According to r²SCAN, BaGeP2 (I-42d, tetragonal) has a cell volume per atom of 25.9 Å^3/atom.

According to HSE06, Ag6Cd2HgSn3S6Se6 (P1, triclinic) has a cell volume per atom of 26.6 Å^3/atom.

According to r²SCAN, FrLiTe (P4/nmm) has a cell volume per atom of 36.7 Å^3/atom.

According to PET-OMat-S (machine-learned potential), NiAs-type VS has a cell volume per atom of 13.3 Å^3/atom. Experiment gives it a volume of 14.21 Å³/atom (diffraction).

According to SOGGA, TiNb (P4/mmm, tetragonal) has a cell volume per atom of 16.8 Å^3/atom.

According to GAM, FrCsAu6Se4 (C2/m) has a cell volume per atom of 37.2 Å^3/atom.

At the r²SCAN level, LaCrCl5F (I4mm) shows a cell volume per atom of 30.3 Å^3/atom.

According to GGA-PBEsol, NbCo3C4 (Pm-3m, cubic) has a cell volume per atom of 8.8 Å^3/atom.

According to GGA-PBEsol, NbW2AlN4 (P3m1) has a cell volume per atom of 11.6 Å^3/atom.

According to WC, RbKNaSb (F-43m, cubic) has a cell volume per atom of 34.1 Å^3/atom.

At the GGA-PBEsol level, Hf2TiRu4Al (Pmmm, orthorhombic) shows a cell volume per atom of 15.1 Å^3/atom.

At the MACE-MPA-0 (machine-learned potential) level, CaLaCuTe3 (P2_1/m, monoclinic) shows a cell volume per atom of 32.0 Å^3/atom.

At the PET-OMAD-S (machine-learned potential) level, Ti2WAl (Fm-3m, cubic) shows a cell volume per atom of 15.5 Å^3/atom.

At the GGA-PBEsol level, Pt2ZnAu (C2/c, monoclinic) shows a cell volume per atom of 15.1 Å^3/atom.

At the PET-OMat-S (machine-learned potential) level, RuNi4Pd (P4/mmm, tetragonal) shows a cell volume per atom of 12.1 Å^3/atom.

According to PET-OMat-S (machine-learned potential), Ti5Pd (P4/mmm) has a cell volume per atom of 16.8 Å^3/atom.